Calculated properties

r2SCAN meta-GGA predicts that Y2InGaO6 (R3) has an effective mass of electrons of 0.37 m0.
DFT-LDA predicts that ordered Sn0.375Si0.625 (R3m) (+2% (0001) biaxial strain) (remark: doubtful) has a DOS within ~0.2 eV of EF of 0.032 states/eV per atom.
SevenNet-0 (machine-learned potential) gives zinc-blende GaAs (F-43m) (-1% biaxial strain in the (001) plane) a total energy per atom referenced to zero strain of 1.247 meV atom⁻¹ and a ⟨σ∥⟩ (tension positive) of -0.844 GPa.
GW (G0W0 from PBE) gives B1 CsCl (+2% uniaxial deformation along [110]) a calculated direct band gap of 7.585 eV. Experiment gives unstrained CsCl (Pm-3m) a band gap of 8.3 eV.
DFT (PBE) predicts that BAlNSb (R3m) (at a pressure of 4 GPa) has a mean atomic volume of 13.6 Å³/atom.
r2SCAN meta-GGA gives MoZr2TiSi8 (Amm2) (+1.2% shear strain between [100] and [001]) an avg. NN distance rNN of 2.520 Å, a minimum first-shell coordination distance d_min of Si of 2.370 Å and a distance from Si to its farthest first-shell neighbor of 3.149 Å.
r2SCAN meta-GGA predicts that a 2D form of MnFeBr4 (uniaxial ΔL/L0 = +4% along the in-plane direction orthogonal to a shortest lattice vector) has an ionization potential (IP) of 5.51 eV.
DFT (PBEsol) gives Ga2AlP2Sb (P3m1) (cell parameters taken from Ga2AlAs2Sb) a shear modulus (VRH average) of 36.17 GPa, an aggregate Young's modulus Y (VRH) of 86.96 GPa, a single-crystal elastic constant C11 of 99.88 GPa, a single-crystal elastic constant C12 of 27.51 GPa, a single-crystal elastic constant C13 of 17.40 GPa and a single-crystal elastic constant C33 of 113.3 GPa.
r2SCAN meta-GGA predicts that TaWCrN3 (P3m1) has a lattice constant a of 2.886 Å, a lattice parameter c of 8.440 Å, a mass per unit volume of 12.52 g/cm3 and an avg. NN distance rNN of 2.121 Å.
PBE+D3(BJ) predicts that ordered W0.75Mo0.25Se2 (Pmm2) has an enthalpy of formation of -0.59 eV per atom.
DFT (PBE) gives anduoite (RuAs2) (at a pressure of 16 GPa) a calculated direct band gap of 0.872 eV.
DFT (PBE) gives CoPdSi2 (Pmc21) (cell parameters taken from PtPdSi2) a DOS within ~0.2 eV of EF of 0.360 states/eV per atom.
DFT (PBE) predicts that RbAlO2 (Pna21) (-2% (001) biaxial strain) (remark: doubtful) has a directionally averaged hole effective mass (harmonic mean) of 1.661 m0.
DFT (PBEsol) gives ScInAl2O6 (R3) (-2% (0001) biaxial strain) a mean atomic volume of 9.7 Å³/atom.
LAK gives ordered KCl0.5Br0.5 (Cm) (remark: doubtful: it includes the strain energy of another functional's geometry) a ΔE vs. C2/m order of -0.948 meV atom⁻¹.
AM05 gives C15 ZrNi2 (at a pressure of 1.5 GPa) a DOS within ~0.2 eV of EF of 1.021 states/eV per atom.
SevenNet-l3i5 (machine-learned potential) gives ZrVN2 (P-3m1) (-3% biaxial strain in the (0001) plane) (remark: without LO-TO splitting) a highest phonon wavenumber at q = 0 (without LO–TO splitting) of 580 cm^-1.
rev-vdW-DF2 gives InB3N2P2 (P3m1) a mean atomic volume of 14.1 Å³/atom.
DFT (PBEsol) predicts that ordered Sn0.125Si0.875 (P-4m2) has a shear modulus (VRH average) of 52.90 GPa, an aggregate Young's modulus Y (VRH) of 131.3 GPa, a single-crystal elastic constant C11 of 161.9 GPa, a single-crystal elastic constant C12 of 34.20 GPa and a single-crystal elastic constant C13 of 57.26 GPa.
SevenNet-l3i5 (machine-learned potential) predicts that AuMn (Pm-3m) (remark: not the ground state) has a mean atomic volume of 16.8 Å³/atom.
revTPSS gives β-Ti a mean atomic volume of 16.8 Å³/atom. In the lab, it shows a volume of 17.68 Å³/atom (298 K, diffraction).
DFT (PBE) gives La4Mn3FeSi4 (Pmm2) (remark: doubtful: it includes the strain energy of another functional's geometry) an enthalpy of formation of -0.50 eV per atom.
DFT-LDA gives BP (R-3m) an effective mass of electrons of 0.34 m0. When BP (zincblende, F-43m) is measured, the electron mass is 0.67 m_e (300 K).
PET-OMat-S+D3(BJ) (machine-learned potential) gives Al4Te2SeS (P3m1) a lowest optical-branch frequency at the BZ center (negative for an imaginary mode) of 22.36 cm^-1.
r2SCAN meta-GGA gives L12 TiPt3 (Pm-3m) (+2.4% (001) biaxial strain, out-of-plane dimension fixed) (remark: without LO-TO splitting) a highest phonon wavenumber at q = 0 (without LO–TO splitting) of 154 cm^-1.
r2SCAN meta-GGA gives ordered Ga0.875In0.125As (Pm) a mass per unit volume of 5.329 g/cm3, an avg. NN distance rNN of 2.460 Å, a lattice constant a of 6.648 Å, a cell parameter along the b axis of 8.069 Å, a lattice parameter c of 6.984 Å and an angle β between the conventional lattice vectors a and c of 90.00 degrees.
SevenNet-0 (machine-learned potential) gives ScGa2AlN4 (P-42m) (at a pressure of 12 GPa) a mean atomic volume of 11.4 Å³/atom.
DFT (PBEsol) gives FeCo2Ga (Cmmm) (+3% biaxial strain in the (001) plane) a DOS within ~0.2 eV of EF of 0.391 states/eV per atom, a spin polarisation near the Fermi level of 17.69 %, a largest on-site spin moment of 2.754 Bohr magnetons, a total energy per atom referenced to zero strain of 14.10 meV atom⁻¹ and a ⟨σ∥⟩ (tension positive) of 7.062 GPa.
r2SCAN+D3(BJ) gives defect chalcopyrite ZnGa2S4 (I-4) an enthalpy of formation of -0.95 eV per atom.
DFT (PBEsol) gives HfVRe (Imma) an enthalpy of formation of -0.40 eV per atom.
DFT (PBEsol) gives CoCuAl5 (Cm) (-0.5% (010) biaxial strain) a DOS within ~0.2 eV of EF of 0.437 states/eV per atom, a total energy per atom referenced to zero strain of 0.346 meV atom⁻¹ and a ⟨σ∥⟩ (tension positive) of -0.652 GPa.
r2SCAN meta-GGA predicts that ordered W0.5Mo0.5Si2 (Cmme) has a mean atomic volume of 13.4 Å³/atom.